Simulation summary

MACE-MPA-0 (machine-learned potential) run on MoN2W (No. 194) finished: shear modulus (Hill average) = 228.7 GPa, Young's modulus (Hill average) = 589.2 GPa, elastic constant C11 = 749.7 GPa, elastic constant C12 = 353.6 GPa, elastic constant C13 = 252.3 GPa, elastic constant C33 = 959.8 GPa
LDA run on NiSi2 (No. 225), -1.6% (110) biaxial strain finished: density = 5.062 g/cm³, mean distance to the nearest neighbour = 2.291 Å, shortest distance from Si to its first shell of neighbours = 2.291 Å, longest distance from Si to its first shell of neighbours = 2.319 Å [experiment: unstrained NiSi2 (C1, Fm-3m): density = 4.859 g/cm³ (X-ray)]
SevenNet-l3i5 (machine-learned potential) run on Mg2Pt (No. 180) finished: formation energy = -0.67 eV/atom [experiment: Mg2Pt (I4/mcm): formation enthalpy = -196 kJ/mol (at 298 K, by solution calorimetry)]
PBE+D4 run on CdF3Rb (No. 221), at the lattice parameters of CsCdF3 (remark: without LO-TO splitting) finished: highest zone-center phonon = 362 cm-1
PET-MAD-S 1.6 (machine-learned potential) run on HfS4Zr, nanosheet, biaxial strain ε_∥ = +2% finished: energy relative to the unstrained cell = 8.499 meV/atom, mean in-plane stress, positive in tension = 1.688 N/m
r²SCAN run on Mg2O5Zn3 (No. 8), +1.2% (001) biaxial strain (remark: doubtful) finished: hole mass (harmonic mean over directions) = 0.891 m_e
PBEsol run on Cu2In3Ni2Sn (No. 25), at the lattice parameters of Au2Cu2In3Sn finished: density of states within about 0.2 eV of the Fermi level = 0.587 states/eV per atom
optB86b-vdW run on CNbTa (No. 164), +1.5% (11-20) biaxial strain finished: volume = 14.2 Å³/atom
SevenNet-l3i5 (machine-learned potential) run on In2P3Tl (No. 156) finished: elastic constant C44 = 28.52 GPa, Poisson's ratio (Hill average) = 0.241, longitudinal speed of sound in a polycrystal = 4.135 km/s, transverse speed of sound in a polycrystal = 2.417 km/s, elastic Debye temperature = 266.3 K
PBE run on Ba2O9SrTi3 (No. 65), under uniaxial strain of -1.5% in the [001] direction finished: volume = 12.7 Å³/atom
r²SCAN run on Al3As2P (No. 9) finished: hole mass (harmonic mean over directions) = 0.303 m_e
PET-OMAD-S+D3(BJ) (machine-learned potential) run on Ga4InN5 (No. 119) finished: lowest optical phonon at the zone centre (negative if imaginary) = 90.62 cm⁻¹